Simulation summary

PBEsol+SOC predicts that a sheet of tantalum disulfide (+2% biaxial strain in its plane) has a DOS near E$_{F}$ (about ±0.2 eV) of 0.726 states/eV per atom, an E$_{strain}$ of 11.82 meV atom⁻¹ and an average in-plane stress σ$_{2D}$ (+ tensile, − compressive) of 3.030 N/m.
PET-MAD-S 1.6 (machine-learned potential) gives LuAuPF (R3m) an E$_{f}$ of -1.79 eV per atom.
PET-OMat-S (machine-learned potential) gives Ag3Co3Sn2 (R-3m) (remark: without LO-TO splitting) a highest optical phonon frequency at Γ of 198 1/cm.
WC gives Fe$_{4}$Co$_{5}$Ni (P4/mmm, No. 123) (+3% uniaxial strain along [100]) a DOS near E$_{F}$ (about ±0.2 eV) of 0.899 states/eV per atom, a spin polarization ratio near the Fermi energy of -66.86 % and a largest single-site spin moment (m$_{max}$) of 2.797 Bohr magnetons.
PET-OMAD-S (machine-learned potential) gives Zr$_{5}$Sn$_{3}$Se (P6$_{3}$/mcm, No. 193) (+0.8% biaxial strain in the (0001) plane) a volume per atom of 21.2 Å^3/atom.
DFT-PBE predicts that NiPtAg$_{2}$Co$_{4}$ (P4/mmm, No. 123) (remark: doubtful: it includes the strain energy of another functional's geometry) has an E$_{f}$ of 0.36 eV per atom.
Experiment gives NbN (Fm-3m) a volume of 10.50 Å³/atom (diffraction). DFT-PBEsol predicts that δ-niobium nitride has a volume per atom of 10.5 Å^3/atom.
PET-OMat-S (machine-learned potential) gives GaAl$_{2}$BN$_{4}$ (I$\bar{4}$2m, No. 121) a relative energy vs. I$\bar{4}$ ordering of -23.87 meV atom⁻¹.
DFT (LDA) gives SiGa (P6$_{3}$/mmc, No. 194) a DOS near E$_{F}$ (about ±0.2 eV) of 0.420 states/eV per atom, an average v$_{F}$ of 12.07 10⁵ m/s and a ΔE (vs. I$\bar{4}$m2 phase) of 82.16 meV atom⁻¹.
PET-OMat-S (machine-learned potential) predicts that TiSi$_{4}$C$_{5}$ (P3m1, No. 156) has a minimum optical phonon frequency ω$_{min}$ at the Γ point (imaginary modes negative) of 96.05 1/cm.
PBE0@PBE predicts that SrPbAsBr (Pmm2, No. 25) (on the lattice of SrPbAsI) has a computed energy gap of 1.42 eV.
DFT-PBEsol predicts that WVO$_{4}$ (I$\bar{4}$m2, No. 119) has a volume per atom of 10.2 Å^3/atom.
rev-vdW-DF2 gives a sheet of magnesium thioaluminate a CBM depth below vacuum of 3.26 eV.
DFT-PBEsol predicts that CsPbBrCl$_{2}$ (P4/mmm, No. 123) has a volume per atom of 37.2 Å^3/atom.
RPBE predicts that STO (P6$_{3}$/mmc, No. 194) has a hole effective mass m$_{h}$* harmonically averaged over directions of 1.459 m0.
GFN1-xTB (tight binding) predicts that HfSi5C6 (P3m1) (remark: without LO-TO splitting) has a highest optical phonon frequency at Γ of 857 1/cm.
DFT (LDA) predicts that HfTa2C3 (C2/m) (remark: doubtful: it includes the strain energy of another functional's geometry) has an E$_{f}$ of -0.81 eV per atom.
DFT-PBEsol predicts that Ti3CrN4 (Pm-3m) has a DOS near E$_{F}$ (about ±0.2 eV) of 0.385 states/eV per atom, a spin polarization ratio near the Fermi energy of -3.27 % and a largest single-site spin moment (m$_{max}$) of 1.953 Bohr magnetons.
DFT-PBEsol gives rock salt rubidium hydride (Fm$\bar{3}$m, No. 225) (+1.5% biaxial strain in the (001) plane) (remark: without LO-TO splitting) a highest optical phonon frequency at Γ of 461 1/cm.
DFT-r2SCAN gives BiRuO3 (R3c) a DOS near E$_{F}$ (about ±0.2 eV) of 0.573 states/eV per atom.
optB88-vdW predicts that InSbSeTe$_{2}$ (R3m, No. 160) (on the lattice of BiSbSeTe2) has a computed direct band gap of 0.370 eV.
Measurements on RbF (Fm-3m) find a shear modulus of 12.7 GPa, a Young's modulus of 33.35 GPa (NaCl structure, polycrystal, 298 K, Voigt-Reuss-Hill average of single-crystal constants, from single-crystal elastic constants), a C11 of 55.09 GPa (NaCl type, single crystal, 300 K), a C12 of 12.5 GPa (rock salt, single crystal) and a C44 of 9.3 GPa (NaCl type, single crystal, 298 K). DFT (LDA) predicts that B1 rubidium fluoride has a polycrystalline shear modulus in the Voigt-Reuss-Hill approximation of 16.59 GPa, a Hill-averaged Young's modulus of 43.50 GPa, a single-crystal elastic constant C11 of 82.69 GPa, a single-crystal elastic constant C12 of 16.23 GPa and a single-crystal elastic constant C44 of 10.00 GPa.
DFT-PBEsol gives Y$_{2}$ZrO$_{5}$ (C2/c, No. 15) an E$_{f}$ of -3.58 eV per atom.
DFT-PBEsol predicts that V<sub>2</sub>AgLaO<sub>6</sub> (#123) (remark: doubtful: it includes the strain energy of another functional's geometry) has an E$_{f}$ of -2.37 eV per atom.